Computed values

Crystal, Symmetry, Case, Method, Atomic volume [Å^3/atom], experimental value
Ba2TiTaO6, #123, -, DFT-PBEsol, 13.1, -
Ti2PdAu, #25, +0.75% strain applied along the [001] axis, EAM (force field), 17.3, -
ordered Sn0.125Si0.375Ge0.5, #38, under biaxial strain of -2% in the (010) plane, DFT-PBE, 23.1, -
HfTaC2, #115, under biaxial strain of -2% in the (100) plane, DFT-PBEsol, 14.3, -
Hf2SnGeO8, #71, -, DFT-r2SCAN, 11.6, -
half-Heusler VNiSb, -, -, DFT-PBE, 17.1, -
ScInSiGeO7, #1, -, DFT-PBEsol, 12.2, -
HfZrCN, #160, -, PET-OMat-S (machine-learned potential), 12.4, -
Ta2O5, #139, -, DFT-PBEsol, 18.6, Ta2O5 (Pmmm): volume 12.73 Å³/atom (diffraction)
Zr6VTe2, #189, -, RPBE, 22.2, -
Ti4CrFe2Cu, #160, -, SevenNet-0 (machine-learned potential), 13.5, -
zinc-blende FeN, F-43m, -1.2% biaxial strain in the (001) plane, DFT-r2SCAN, 9.2, unstrained FeN (F-43m): volume 9.99 Å³/atom (diffraction)